First-principles data

Within DFT-HSE06, TiAgCl6 [P-1] (remark: doubtful: it relaxed to a cell whose proportions differ from the given one's by over 8%) is found to have an electron effective mass of 1.79 m_0.

Within AM05, TaZn2Si [P4/mmm] is found to have an E$_{form}$ of -0.1 eV atom⁻¹.

the Sr-Rh-Al compound SrRhAl$_{6}$ [P4/mmm] was studied in DFT-PBEsol, where its incompressibility equals 80 GPa.

Within MACE-MPA-0 (machine-learned potential), the zirconium tantalum nitride Zr$_{2}$TaN$_{3}$ [Immm] (keeping the Zr$_{2}$VN$_{3}$ lattice) is found to have a lowest q = 0 optical phonon frequency ν$_{opt}$ (minus sign if imaginary) of 17.58 1/cm.

Li2ZnSnS4 [I-42m] was studied in DFT-PBEsol (remark: without LO-TO splitting), where its ω$_{max}$(Γ) equals 388 1/cm.

NbRh2Zn [I4/mmm] was studied in DFT-PBEsol, where its incompressibility equals 232 GPa.

Within DFT-HSE06, α-Sn [Fd$\bar{3}$m] ((110) biaxial strain, ε = -0.5%) (remark: without LO-TO splitting) is found to have an ω$_{max}$(Γ) of 197 1/cm. Experimentally, Sn (alpha-Sn, diamond structure, Fd-3m) has a highest zone-centre phonon of 197 cm⁻¹ (film, Raman spectroscopy).

Within DFT-PBEsol, AgHg2GaTe4 [I-42m] is found to have a cell volume per atom of 32 A^3/atom.

Within DFT-PBEsol, the Mo-Ru-Cu compound Mo$_{2}$RuCu [P4mm] is found to have a near-Fermi-level density of states (DOS, window half-width ≈ 0.2 eV) of 1.015 states/eV per atom, a Fermi velocity averaged over the Fermi surface of 2.588 10⁵ m/s, a G$_{H}$ of 63.03 GPa, an isotropic Young's modulus in the Voigt–Reuss–Hill (VRH) scheme of 175.2 GPa, a C$_{11}$ of 316.5 GPa and a C$_{12}$ of 262.6 GPa.

Within B1WC, the cadmium mercury zinc selenide CdHgZn$_{2}$Se$_{4}$ [Cm] (-2% [100] uniaxial strain) is found to have a calculated bandgap energy of 1.1 eV.

Within evGW@r2SCAN, CdF$_{6}$Si [R$\bar{3}$] is found to have a calculated bandgap energy of 10.6 eV.

Within DFT-r2SCAN, the Sr-Pd-Al compound SrPd$_{2}$Al [Pmmn] is found to have a lattice constant a of 4.281 Å, a unit-cell parameter b of 6.936 Å, a c lattice constant of 5.955 Å, a crystal density of 6.150 g cm⁻³ and a ⟨d$_{NN}$⟩ of 2.718 Å.